orthorhombic GeS [Pnma], +3.6% biaxial strain in the (100) plane, other dimensions held by GW (G0W0 from PBE) => calculated band gap 1.82 eV; vs observed: unstrained GeS (Pnma): band gap = 1.59 eV (single crystal, room-temperature absorption)
Gd3Pd20As6 [Fm-3m] by PBE+U => lattice constant a 12.58 Å